Computed values

ZnTe (space group F-43m)
functional: PET-OMAD-S (machine-learned potential)
volume: 28.0 Å³ per atom
measured: volume = 28.22 Å³/atom (diffraction)

Cu<sub>3</sub>NbSe<sub>2</sub>S<sub>2</sub> (space group Cmm2, No. 35)
functional: r2SCAN+D3(BJ)-ATM
volume: 21.2 Å³ per atom

zinc-blende cuprous iodide
functional: PBE+D3(BJ)
volume: 27.6 Å³ per atom
measured: volume = 29.08 Å³/atom (diffraction)

Pb<sub>2</sub>TeS (space group P4/mmm, No. 123)
functional: rev-vdW-DF2
volume: 32.2 Å³ per atom

Sr3AsBr3 (space group Pm-3m)
functional: PET-OMat-S (machine-learned potential)
volume: 35.6 Å³ per atom

GST124 (GeSb<sub>2</sub>Te<sub>4</sub>) (space group R-3m, No. 166)
functional: PET-MAD-S 1.6 (machine-learned potential)
volume: 29.9 Å³ per atom

CuTiO<sub>2</sub> (copper titanium oxide) (space group R-3m, No. 166)
functional: PBE
volume: 11.5 Å³ per atom

germanium oxide (GeO<sub>2</sub>) (space group P6<sub>4</sub>22, No. 181)
functional: SevenNet-l3i5+D3(BJ) (machine-learned potential)
volume: 16.5 Å³ per atom
measured: GeO2 (P42/mnm): volume = 9.26 Å³/atom (diffraction)

VFeSb (vanadium iron antimonide) (space group F-43m, No. 216)
functional: PBE
volume: 16.2 Å³ per atom

WMoS<sub>2</sub>Se<sub>2</sub> (space group Pm, No. 6)
functional: PET-MAD-S 1.6+D3(BJ) (machine-learned potential)
volume: 19.1 Å³ per atom

NaCl-type scandium monocarbide
functional: MACE-MPA-0 (machine-learned potential)
volume: 12.8 Å³ per atom

Al<sub>3</sub>BAs<sub>4</sub> (space group P-43m, No. 215)
functional: PBEsol
volume: 20.4 Å³ per atom

V<sub>2</sub>NbTa<sub>2</sub>C<sub>5</sub> (vanadium niobium tantalum carbide) (space group Immm, No. 71)
functional: PBE
volume: 10.5 Å³ per atom

HfTiN<sub>2</sub>BrCl (space group Pm, No. 6)
functional: optB88-vdW
volume: 18.9 Å³ per atom

Sr<sub>4</sub>Ti<sub>2</sub>NbSnO<sub>12</sub> (space group I4/mmm, No. 139)
functional: MACE-MPA-0 (machine-learned potential)
volume: 13.0 Å³ per atom

Sr2HfTiO6 (space group P4mm)
functional: PBEsol
volume: 12.9 Å³ per atom